We ran vdW-DF3-opt2 on rhombohedral Ag₂CaSrCl₆ (silver calcium strontium chloride) (R3) and found that its calculated minimum direct band gap is 2.450 eV.
When monoclinic Rb₂AuCuSe₂ (rubidium gold copper selenide) (C2/m) is calculated with GGA-PBEsol, the calculated minimum direct band gap is 1.354 eV.
When ZnSnP2 (I-42d) is measured, the band gap is 1.45 eV (chalcopyrite, 300 K, direct, undoped). When chalcopyrite zinc tin phosphide (I-42d) is calculated with r²SCAN, the calculated minimum direct band gap is 1.252 eV.
We ran HSE on cubic antiperovskite Ca₃SnO ((110) biaxial strain, ε = +1.5%) and found that its calculated minimum direct band gap is 0.370 eV, its E_strain is 4.418 meV atom⁻¹ and its direction-averaged in-plane stress σip (positive for tension) is 2.039 GPa.
When tetragonal SrMg₂P₂ (strontium magnesium phosphide) (I4/mmm) is calculated with HSE03, the calculated minimum direct band gap is 1.795 eV.
When orthorhombic CClN (Pmmn) (pressurized to 6 GPa) is calculated with QSGW, the calculated minimum direct band gap is 9.600 eV.
When K4Cu4SeS3 (Imm2) (+2.4% biaxial strain in the (010) plane, other dimensions held) is calculated with HSE, the calculated minimum direct band gap is 1.398 eV, the E_strain is 10.53 meV atom⁻¹ and the direction-averaged in-plane stress σip (positive for tension) is 2.925 GPa.
We ran CAM-B3LYP+SOC on hexagonal KBrF₂ (P6₃/mmc) and found that its calculated minimum direct band gap is 7.321 eV.
Experimentally, CdS (P63mc) has a band gap of 2.42 eV (bulk). When CdS (P3121) is calculated with HSE (remark: doubtful), the calculated minimum direct band gap is 1.959 eV.
Experiment gives BN (hexagonal (layered), P63/mmc) a smallest direct gap of 6.42 eV (film, 300 K, photocurrent excitation spectroscopy). When hexagonal BN (boron nitride) (P-6m2) (-4.5% strain along the [1-100] axis, no transverse cell relaxation) is calculated with HSE, the calculated minimum direct band gap is 5.979 eV.
In the lab, unstrained PtS (P42/mmc) shows a band gap of 0.64 eV (thermal gap). When tetragonal PtS (platinum monosulfide) (P4₂/mmc) (shear strain of +2.25% between the [110] and [001] directions) is calculated with HSE, the calculated minimum direct band gap is 1.761 eV.
We ran revM11 on Cs3RbAu2As2 (Pm) and found that its calculated minimum direct band gap is 5.439 eV.
When rhombohedral K₂YTlI₆ (potassium yttrium thallium iodide) (R3) is calculated with HISS, the calculated minimum direct band gap is 4.381 eV.
We ran mBEEF on orthorhombic YScInN₃ (yttrium scandium indium nitride) (Imm2) and found that its calculated minimum direct band gap is 2.100 eV.
When Cs2ScLuS4 (P-3m1) is calculated with TM, the calculated minimum direct band gap is 2.616 eV.
When monoclinic LaYMo₂N₆ (lanthanum yttrium molybdenum nitride) (Pm) (uniaxially strained by -2.4% along [001]) is calculated with r²SCAN, the calculated minimum direct band gap is 1.617 eV.
When monoclinic Li₂SnGeSe₃S (Cm) ((100) biaxial strain, ε = +1.6%) is calculated with HSE, the calculated minimum direct band gap is 2.293 eV.
We ran DFT-LDA on tetragonal LaBi₂O₄Br (P4/mmm) (uniaxially strained by +1.6% along [100]) and found that its calculated minimum direct band gap is 1.622 eV.
We ran vdW-DF3-opt1 on trigonal Hf₂PtS₄Se₂ (P3m1) and found that its calculated minimum direct band gap is 1.002 eV.
When unstrained PbSe (rocksalt, Fm-3m) is measured, the smallest direct gap is 0.29 eV (300 K, direct). We ran HSE12 on rock-salt lead(II) selenide (+2.4% biaxial (110) strain at constant perpendicular cell length) and found that its calculated minimum direct band gap is 1.085 eV, its E_strain is 12.11 meV atom⁻¹ and its direction-averaged in-plane stress σip (positive for tension) is 2.613 GPa.
We ran DFT-LDA on CsKLa2O4 (P-6m2) and found that its calculated minimum direct band gap is 3.087 eV.
When tetragonal Cu₄TiTe₄ (copper titanium telluride) (I-42m) (uniaxially strained by +0.75% along [110]) is calculated with HSE, the calculated minimum direct band gap is 1.845 eV.
We ran r²SCAN on triclinic RbVOBr₃Cl (P1) and found that its calculated minimum direct band gap is 1.165 eV.
We ran HSE on monoclinic LuNbO₄ (lutetium niobate) (C2/m) (same cell size and shape as GaNbO₄) and found that its calculated minimum direct band gap is 5.476 eV.
We ran HSE03 on rhombohedral CsLi₂BiBr₆ (cesium lithium bismuth bromide) (R-3) ((10-10) biaxial strain, ε = -0.5%) and found that its calculated minimum direct band gap is 4.095 eV.
We ran revM11 on tetragonal Al₂CO (aluminum monoxycarbide) (P-4m2) ((001) biaxial strain, ε = +3%) and found that its calculated minimum direct band gap is 7.970 eV.
When Al5P2As3 (I-4m2) (-2% biaxial strain in the (110) plane) is calculated with PBE0, the calculated minimum direct band gap is 2.753 eV.
We ran GW (G0W0@HSE06) on cubic Cs₂SrCaBr₆ (cesium strontium calcium bromide) (Fm-3m) and found that its calculated minimum direct band gap is 6.986 eV.
We ran B3LYP on rhombohedral Pb₃ZnSe₂Te₂ (R3m) and found that its calculated minimum direct band gap is 1.373 eV.
We ran GGA-PBEsol on orthorhombic Zn₆SeSTe₄ (I222) and found that its calculated minimum direct band gap is 0.461 eV.
When rhombohedral K₄CdN₂ (potassium cadmium nitride) (R-3m) is calculated with HSE, the calculated minimum direct band gap is 1.283 eV.
When monoclinic KBiO₂ (potassium bismuth oxide) (C2/c) is calculated with GGA-PBEsol, the calculated minimum direct band gap is 1.691 eV.